* Li₂GeO₃ (lithium metagermanate) (Cmc2₁): AM05 lattice constant a 9.658 angstrom, length of lattice vector b 5.498 angstrom, c-axis length 4.874 angstrom; vs experimental value: a = 9.634, b = 5.481, c = 4.843 Å (diffraction, on the paper's own axes)
* IrHo (Pm3̄m): r²SCAN+D4 lattice constant a 3.375 angstrom; vs experimental value: a = 3.383 Å (CsCl type)
* Sn2P2S6 (Pc): MS2 lattice constant a 6.610 angstrom, length of lattice vector b 7.610 angstrom, c-axis length 11.430 angstrom, crystallographic angle β 124.28 deg; vs experimental value: a = 6.529, b = 7.485, c = 11.317 Å (on the paper's own axes)
* AlInP₂ (I4̄2d): PBE+D3 lattice constant a 5.669 angstrom, c-axis length 11.287 angstrom